First-principles data

Q: What does DFT-HSE06 give for scheelite SrWO4 (I41/a)?
A: The calculated band gap is 6.07 eV.

Task: estimate the DFT-HSE06 result for BiAlPd6 (P4/mmm, #123).
Answer: calculated band gap 0.00 eV

Q: What does DFT-HSE06 give for C16H12Br2CuN8 (P-1)?
A: The calculated band gap is 2.90 eV.

Q: What does DFT-r2SCAN give for Sr$_2$MgPd$_2$Zn (Ibam, no. 72)?
A: The calculated band gap is 0.00 eV.

Task: estimate the DFT-HSE06 result for CaGa$_2$TeO$_6$ (C2/c, no. 15).
Answer: calculated band gap 4.36 eV

Q: What does DFT-HSE06 give for Zn$_3$(AsO$_4$)$_2$ (P2$_1$/c, no. 14)?
A: The calculated band gap is 4.38 eV.

Q: What does DFT-HSE06 give for TlCdIBr$_2$ (P2$_1$/m, no. 11)?
A: The calculated band gap is 3.45 eV.

Task: estimate the DFT-r2SCAN result for Ba$_3$Sr$_5$Ti$_8$O$_{24}$ (P4/mmm, no. 123).
Answer: calculated band gap 2.22 eV

Q: What does DFT-HSE06 give for BaAgScTe$_2$Se (Cmcm, no. 63)?
A: The calculated band gap is 1.24 eV.

Task: estimate the r2SCAN+rVV10 result for CsRb2As2 (C2/m).
Answer: calculated band gap 0.00 eV

Q: What does DFT-HSE06 give for UI2Br4 (P-1, #2)?
A: The calculated band gap is 1.72 eV.

Q: What does DFT-r2SCAN give for ZrPd12In3 (P4/mmm)?
A: The calculated band gap is 0.00 eV.

Task: estimate the DFT-HSE06 result for La6GeS5 (C2/m).
Answer: calculated band gap 0.00 eV

Q: What does r2SCAN+rVV10 give for C9H18B10 (P-1)?
A: The calculated band gap is 3.70 eV.

Q: What does r2SCAN+rVV10 give for Rb$_3$Sc$_3$CrTe$_8$ (R$\bar{3}$m, no. 166)?
A: The calculated band gap is 0.00 eV.

Task: estimate the DFT-HSE06 result for Rh2Pt (P-3m1).
Answer: calculated band gap 0.00 eV

Q: What does DFT-HSE06 give for SrLaAsO (Pmc21)?
A: The calculated band gap is 0.87 eV.

Task: estimate the DFT-HSE06 result for Ni8Zn2Sn (C2/m).
Answer: calculated band gap 0.00 eV

Task: estimate the DFT-HSE06 result for C$_{14}$H$_{15}$N$_5$O$_6$ (Pc, no. 7).
Answer: calculated band gap 2.52 eV

Q: What does DFT-HSE06 give for YMnF$_5$ (C2/c, no. 15)?
A: The calculated band gap is 5.51 eV.

Task: estimate the DFT-HSE06 result for Ca$_2$RuN$_2$ (C2/m, no. 12).
Answer: calculated band gap 0.00 eV

Task: estimate the DFT-HSE06 result for Na4HgPu3S8 (R-3m).
Answer: calculated band gap 0.00 eV

Task: estimate the DFT-HSE06 result for K$_3$Na(BO$_3$)$_2$ (P$\bar{3}$m1, no. 164).
Answer: calculated band gap 1.90 eV

Task: estimate the DFT-HSE06 result for ordered Ba$_{0.8}$Ca$_{0.2}$Cl$_2$ (R$\bar{3}$m, no. 166).
Answer: calculated band gap 6.45 eV

Q: What does r2SCAN+rVV10 give for SrCaAuAs (F$\bar{4}$3m, no. 216)?
A: The calculated band gap is 0.59 eV.

Q: What does DFT-HSE06 give for Sr$_2$PaScBi$_4$ (P2/m, no. 10)?
A: The calculated band gap is 0.43 eV.

Q: What does DFT-HSE06 give for Ba$_4$RhNBr$_2$ (P2/m, no. 10)?
A: The calculated band gap is 0.70 eV.

Task: estimate the DFT-r2SCAN result for RbTlCdF4 (I4mm).
Answer: calculated band gap 4.38 eV

Q: What does DFT-HSE06 give for NaLaNiWO$_6$ (P2$_1$/m, no. 11)?
A: The calculated band gap is 4.51 eV.

Q: What does r2SCAN+rVV10 give for livingstonite (HgSb$_4$S$_8$)?
A: The calculated band gap is 1.30 eV.
As measured, it has a band gap of 1.6 eV (295 K, p-type).

Q: What does DFT-HSE06 give for AgCuIn$_2$Se$_4$ (I$\bar{4}$, no. 82)?
A: The calculated band gap is 0.82 eV.
In experiments on AgCuIn2Se4 (alloy, I-42d), the band gap is 1.09 eV (film, 300 K, optical transmission).

Q: What does DFT-HSE06 give for BaCuCmTe$_3$ (Cmcm, no. 63)?
A: The calculated band gap is 1.15 eV.